First-principles data

Q: What does HSE06 hybrid DFT give for Au2Se (P4/nmm)?
A: The calculated direct gap E_g^dir is 1.11 eV.

Task: estimate the HSE06 hybrid DFT result for ZnBr2 (R-3m).
Answer: calculated direct gap E_g^dir 4.66 eV

Task: estimate the HSE06 hybrid DFT result for Tl3IBr2 (Cmcm).
Answer: calculated direct gap E_g^dir 2.33 eV

Task: estimate the r2SCAN meta-GGA result for cubic RhAsS (P213).
Answer: calculated direct gap E_g^dir 1.76 eV

Q: What does HSE06 hybrid DFT give for Ra2SmTaO6 (Fm-3m) (remark: 4f levels left out)?
A: The calculated direct gap E_g^dir is 4.99 eV.

Q: What does HSE06 hybrid DFT give for monoclinic KAuBr3 (C2/m)?
A: The calculated direct gap E_g^dir is 1.05 eV.

Task: estimate the HSE06 hybrid DFT result for orthorhombic AuTe2Br (Cmcm).
Answer: calculated direct gap E_g^dir 1.00 eV

Task: estimate the HSE06+D3 result for orthorhombic LiBaSb (Pnma).
Answer: calculated direct gap E_g^dir 0.94 eV, ρ 5.19 g cm⁻³ and ΔE vs. competing phases -84 meV per atom

Q: What does HSE06 hybrid DFT give for trigonal LiAlTe2 (P3m1)?
A: The calculated direct gap E_g^dir is 1.05 eV.

Task: estimate the r2SCAN meta-GGA result for trigonal KSnBO3 (P-3m1).
Answer: calculated direct gap E_g^dir 3.13 eV

Task: estimate the HSE06 hybrid DFT result for monoclinic V2O5 (C2).
Answer: calculated direct gap E_g^dir 3.08 eV
As measured, V2O5 (Pmmn) has a smallest direct gap of 2.3 eV (powder, diffuse reflectance).

Q: What does r2SCAN meta-GGA give for monoclinic Na2MgTiS4 (P2)?
A: The calculated direct gap E_g^dir is 1.01 eV.